Calculated properties

Task: estimate the PBE+D3(BJ) result for ordered Sb2Se0.5Te2.5 [Cm] (at p = 2 GPa).
Answer: mean atomic volume 29 Å³/atom

Q: What does SevenNet-0+D3(BJ) (machine-learned potential) give for PbHfMgSrO6 [Pmm2] (remark: without LO-TO splitting)?
A: The top zone-centre optical mode is 756 1/cm.

Task: estimate the PET-OMat-S (machine-learned potential) result for FeZr6Te2 [P-62m] (+1.5% [1-100] uniaxial strain).
Answer: mean atomic volume 21 Å³/atom

Task: estimate the DFT (PBEsol) result for Ba4As3 [I-43d].
Answer: mean density of states in a window of roughly ±0.4 eV centred on EF 0.658 states/eV per atom

Q: What does DFT (PBE) give for NiCoW2 [Pmmm]?
A: The distance from Co to its farthest first-shell neighbor is 2.670 Å.

Q: What does PBE+D3 give for Pb3GeSn2 [Imm2]?
A: The mean density of states in a window of roughly ±0.2 eV centred on EF is 0.211 states/eV per atom.

Task: estimate the AM05 result for ordered AlP0.5Sb0.5 [R3m] (remark: without LO-TO splitting).
Answer: top zone-centre optical mode 412 1/cm

Task: estimate the LAK result for Al4Pt3 [C2/m] (remark: doubtful: it includes the strain energy of another functional's geometry).
Answer: E_f -0.8 eV per atom

Measurements on SiO2 (P41212) find a volume of 14.36 Å³/atom (301 K, diffraction).
Task: estimate the non-SCC DFTB (tight binding) result for α-cristobalite SiO2 [P41212].
Answer: mean atomic volume 14 Å³/atom

Task: estimate the DFT (PBEsol) result for Ti2HfPb3O9 [Cmmm].
Answer: E_f -2.4 eV per atom

Measurements on unstrained NiSi2 (Fm-3m) find a volume of 13.17 Å³/atom (diffraction).
Q: What does DFT (PBE) give for NiSi2 [Fm-3m] (-1% [111] uniaxial strain)?
A: The mean atomic volume is 13 Å³/atom.

Task: estimate the DFT (PBEsol) result for Al4Ni15Ge [P4/mmm] (+0.75% [110]/[001] shear strain) (remark: doubtful).
Answer: mean density of states in a window of roughly ±0.4 eV centred on EF 0.813 states/eV per atom and spin polarisation of the electronic states near the Fermi level -24.14 %